DFT results

When AuAlF6 (No. 148) is calculated with SevenNet-l3i5 (machine-learned potential), the volume per atom is 12.7 Å³ per atom.
When Zr2Te (No. 63) (under biaxial strain of -3% in the (010) plane) is calculated with DFT (PBEsol), the volume per atom is 20.8 Å³ per atom.
We ran revTPSS on L12 Pt3Sn (Pm-3m) and found that its volume per atom is 16.0 Å³ per atom. Experimentally, it has a volume of 16.00 Å³/atom (diffraction).
We ran DFT (PBEsol) on Cd2GeO4 (No. 55) and found that its volume per atom is 11.6 Å³ per atom. Experiment gives Cd2GeO4 (Pnma) a volume of 13.54 Å³/atom (diffraction).
We ran r2SCAN meta-GGA on baddeleyite (ZrO2) (under uniaxial strain of -3% in the [001] direction) and found that its volume per atom is 11.6 Å³ per atom. As measured, unstrained ZrO2 (P21/c) has a volume of 11.73 Å³/atom (298 K, diffraction).
We ran PBEsol+D3(BJ) on LiSe (No. 194) and found that its volume per atom is 17.8 Å³ per atom.
When MgW5Se8 (F-43m) is calculated with DFT (PBEsol), the volume per atom is 21.2 Å³ per atom.
We ran DFT (PBEsol) on TaPt2Ni (I4/mmm) and found that its volume per atom is 14.3 Å³ per atom.
When InAu2Y2 (No. 127) is calculated with DFT (PBEsol), the volume per atom is 22.7 Å³ per atom.
We ran DFT (PBEsol) on NiPtNb2 (No. 11) and found that its volume per atom is 14.9 Å³ per atom.
We ran r2SCAN meta-GGA on Fe3Pt2Co3 (No. 166) and found that its volume per atom is 12.8 Å³ per atom.
We ran OFR2 on CrTi3HfC5 (No. 160) and found that its volume per atom is 10.1 Å³ per atom.